Formula, Symmetry, Method, Remark, Average volume per atom [Å^3/atom], experiment
RTP (rubidium titanyl phosphate), -, AM05, -, 14.1, "volume = 13.91 Å³/atom (293 K, diffraction)"
molybdenum borocarbide (Mo2BC), Cmcm, r2SCAN+rVV10, -, 10.3, -
tetragonal Na3SbS4, P-421c, r2SCAN0, -, 23.2, volume = 23.39 Å³/atom (diffraction)
CeIr2, Fd-3m, MS2, -, 17.7, -
KNb3O8, Cmcm, DFT (r2SCAN), -, 15.1, volume = 14.91 Å³/atom (diffraction)
K3Cr2P3S12, P2_1/c, vdW-DF-cx, it relaxed far from the starting structure, 25.6, volume = 25.68 Å³/atom (diffraction)
lithium metagermanate (Li2GeO3), Cmc2_1, optB86b-vdW, -, 10.7, volume = 10.66 Å³/atom (diffraction)
A15 Zr3Au, Pm-3n, hybrid DFT (HSE06), -, 20.8, volume = 20.64 Å³/atom (diffraction)
cubic calcium titanate, Pm-3m, r2SCANh, -, 11.3, "CaTiO3 (Pnma): volume = 11.18 Å³/atom (298 K, diffraction)"
strontium magnesium fluoride (SrMgF4), P2_1, PBE0, -, 13.4, "volume = 13.31 Å³/atom (298 K, diffraction)"
GdAgGe, P-62m, LAK, -, 22.3, volume = 20.92 Å³/atom (diffraction)
Re3B, Cmcm, HSEsol, -, 12.0, volume = 12.21 Å³/atom (diffraction)